DFT results

1. ordered In2S2Te0.5Se0.5 in Imm2, no. 44: LDA V/N 29.3 A^3/atom
2. SeO2 in P212121: LDA V/N 13.2 A^3/atom [measured: SeO2 (P42/mbc): volume = 14.75 Å³/atom (286 K, diffraction)]
3. TiTaNb2N4 in P4mm, no. 99: PBEsol V/N 10.2 A^3/atom
4. copper tantalum sulfide in P-43m, no. 215: HSE06 V/N 19.2 A^3/atom
5. Na3HF2 in P-3m1, no. 164: r2SCAN V/N 12.6 A^3/atom
6. CuAu-ordered copper indium disulfide, +1.5% equibiaxial strain in (110): SevenNet-l3i5+D3(BJ) (machine-learned potential) V/N 21.0 A^3/atom [measured: unstrained CuInS2 (I-42d): volume = 21.20 Å³/atom (diffraction)]
7. wurtzite boron monophosphide, -0.8% uniaxial deformation along [11-20]: vdW-DF3-opt2 V/N 11.6 A^3/atom [measured: unstrained BP (F-43m): volume = 11.77 Å³/atom (diffraction)]
8. YZr2Rh3 in P4/mmm, no. 123: SCAN V/N 18.4 A^3/atom
9. NaNiO2 in P21/c: r2SCAN V/N 9.8 A^3/atom [measured: NaNiO2 (C2/m): volume = 9.98 Å³/atom (diffraction)]
10. CdCN2 in R-3m: PBEsol V/N 13.0 A^3/atom [measured: volume = 13.10 Å³/atom (diffraction)]
11. KYTe2 in R3m, no. 160: LDA V/N 33.2 A^3/atom
12. BeZnGeSiAs4 in I-4, no. 82: HSE03 V/N 20.8 A^3/atom
13. Ba2CaSbBr2Cl in P4/mmm, no. 123: HSE06 V/N 40.4 A^3/atom
14. In3Ga3AlSb7 in R3m: r2SCAN V/N 31.6 A^3/atom
15. Rb2AuCuSe2 in C2/m, no. 12: r²SCAN+D3(BJ)-ATM V/N 33.3 A^3/atom
16. ordered Ga0.75Al0.25P0.5As0.5 in Cmm2, no. 35: LDA V/N 21.2 A^3/atom